DFT results

Crystal & Space group & Case & Method & Remark & Result & expt. \\
\hline
AlLu$_{4}$Mg$_{3}$ & P4/mmm, #123 & (001)-plane biaxial strain: +1.2% & EV93 & - & mean density of states in a window of roughly ±0.2 eV centred on E$_{F}$ 0.751 states/eV per atom & - \\
AuIn$_{12}$PtSr$_{2}$ & I4/mmm, #139 & - & HSE & - & volume 26 Å³ per atom & - \\
BiCa$_{4}$ClSe$_{2}$ & I4/mmm, #139 & - & HSE & - & calculated minimum direct band gap 1.946 eV & - \\
As$_{2}$B$_{3}$InN$_{2}$ & Cm, #8 & at a pressure of 3 GPa & GGA-PBEsol & - & mean density of states in a window of roughly ±0.2 eV centred on E$_{F}$ 0.213 states/eV per atom & - \\
N$_{2}$NbSc & P3m1, #156 & - & BLYP & - & calculated band-gap energy 0.0 eV & - \\
Na$_{2}$Ni$_{2}$O$_{6}$Te & C2/m, #12 & - & PBE+U & - & magnetization M 0.0 μB/atom & - \\
AlNb$_{2}$Pt$_{4}$Ti & R$\bar{3}$m, #166 & - & MS-PBEl & - & formation energy -0.7 eV/atom & - \\
Cd$_{4}$Ga$_{6}$O$_{12}$S & I$\bar{4}$3m, #217 & - & GGA-PBEsol & - & formation energy -1.6 eV/atom & - \\
Au$_{2}$MnPt$_{9}$ & P4/mmm, #123 & (100) biaxial strain, ε$_{∥}$ = +1.5%, ε$_{⊥}$ = 0 & optB88-vdW & - & mean density of states in a window of roughly ±0.4 eV centred on E$_{F}$ 0.972 states/eV per atom; spin polarization near the Fermi level 5.79 %; largest local magnetic moment (spin contribution) 3.718 μB & - \\
AuPt$_{2}$Te$_{6}$ & P$\bar{3}$1m, #162 & - & GGA-PBEsol & - & volume 25 Å³ per atom & - \\
Sn$_{3}$U & P4/mmm, #123 & (110)-plane biaxial strain: +4.5% & DFT-LDA & - & mean density of states in a window of roughly ±0.4 eV centred on E$_{F}$ 1.777 states/eV per atom; strain energy per atom 48.09 meV atom⁻¹; average of the two in-plane principal stresses (tension taken as positive) 6.731 GPa & - \\
Ti4Mn2Ir4NiPtAl4 & I-42m & on the lattice of Hf4Mn2Ir4NiPtAl4 & HSE03 & - & mean density of states in a window of roughly ±0.4 eV centred on E$_{F}$ 0.251 states/eV per atom & - \\
Ni$_{2}$O$_{10}$P$_{2}$U & P$\bar{1}$, #2 & - & PBEsol+SOC & - & largest local magnetic moment (spin contribution) 1.558 μB; maximum absolute site-resolved orbital moment m$_{orb}$ 0.160 μB & - \\
CuInO$_{6}$Si$_{2}$ & R3, #146 & (0001)-plane biaxial strain: +0.5% & GW (G₀W₀@r2SCAN) & - & calculated minimum direct band gap 2.330 eV & - \\
Br$_{6}$Cs$_{2}$InNa & Fm$\bar{3}$m, #225 & - & HSE & - & conduction-band effective mass 0.34 mₑ & - \\
scheelite-type CaMoO$_{4}$ & I4$_{1}$/a, #88 & (100)-plane biaxial strain: +0.8% & GGA-PBEsol & - & conduction-band effective mass 2.62 mₑ & - \\
Au$_{3}$PdSn$_{6}$ & P3m1, #156 & (0001)-plane biaxial strain: -2.4% & r²SCAN & - & strain energy per atom 10.04 meV atom⁻¹; average of the two in-plane principal stresses (tension taken as positive) -2.750 GPa & - \\
RbCrS2O8 & P-3 & - & HSE & - & formation energy -1.9 eV/atom & - \\
Ti3Co4Al & P4/mmm & - & LDA (VWN) & - & mean density of states in a window of roughly ±0.2 eV centred on E$_{F}$ 1.043 states/eV per atom; spin polarization near the Fermi level 8.43 %; largest local magnetic moment (spin contribution) 0.437 μB & - \\
NV$_{2}$Zr & P4/nmm, #129 & - & OFR2 & - & mean density of states in a window of roughly ±0.2 eV centred on E$_{F}$ 0.817 states/eV per atom & - \\
Rb2Li2SeTe & P4mm & - & GGA-PBEsol & - & volume 29 Å³ per atom & - \\
Mo3S4Te2 & P3m1 & -3% biaxial strain in the (0001) plane & vdW-DF3-opt2 & - & strain energy per atom 28.58 meV atom⁻¹; average of the two in-plane principal stresses (tension taken as positive) -7.331 GPa & - \\
Ag$_{2}$Co$_{3}$Cu$_{2}$ & Cm, #8 & at a pressure of 15 GPa & GGA-PBEsol & - & largest Cu–ligand distance in the first coordination shell 3.351 Å; relative volume variation -7.480 % & - \\
CoFe$_{3}$Hf$_{4}$ & P4/mmm, #123 & - & HSE & doubtful: the cell isn't fully relaxed & magnetization M 0.5 μB/atom & - \\
C$_{2}$Cr$_{3}$N$_{4}$Nb$_{3}$ & P3m1, #156 & - & r²SCAN & - & magnetization M 0.6 μB/atom & - \\
Cs$_{3}$FO$_{4}$Te & I4/mcm, #140 & - & HSE & - & calculated band-gap energy 5.1 eV & - \\
AlLu$_{2}$Si$_{2}$ & Immm, #71 & - & r²SCAN & - & mean density of states in a window of roughly ±0.2 eV centred on E$_{F}$ 0.418 states/eV per atom & - \\
CeCu2Pb2 & I4/mmm & - & DFT-LDA & - & mean density of states in a window of roughly ±0.2 eV centred on E$_{F}$ 2.656 states/eV per atom; spin polarization near the Fermi level 86.18 %; largest local magnetic moment (spin contribution) 0.836 μB & - \\
GaIn4As2Sb3 & I-4m2 & +3% uniaxial strain along [100] & PBEsol+D3(BJ) & - & calculated band-gap energy 0.0 eV & - \\
chalcopyrite AgAlS2 & I-42d & +2% biaxial strain in the (100) plane & PBEsol+D3 & - & volume 21 Å³ per atom & unstrained AgAlS2 (I-42d): volume 20.80 Å³/atom (diffraction) \\
wurtzite CdSe & P6$_{3}$mc, #186 & applied [0001]–[11$\bar{2}$0] shear of +2.25% & HSE & - & calculated band-gap energy 1.5 eV & unstrained CdSe (P63mc): band gap 1.74 eV (300 K) \\
Cd3MgSe4 & R3m & - & DD-PBE0 & - & calculated band-gap energy 1.9 eV & - \\